Computed values

SiO2 (space group Pna21), -1.5% uniaxial strain along [001] by MACE-MPA-0 (machine-learned potential) -> volume per atom 15.5 Å3/atom; vs experiment: unstrained SiO2 (P3221): volume 12.55 Å³/atom (diffraction)
O3PbSb (space group Pm-3m) by LDA -> volume per atom 14.5 Å3/atom
AlIn4P5 (space group R3m), (10-10) in-plane biaxial strain of -1.2% by PBE -> volume per atom 24.9 Å3/atom
HgLi4Rh2Si (space group R3m) by LDA -> volume per atom 13.0 Å3/atom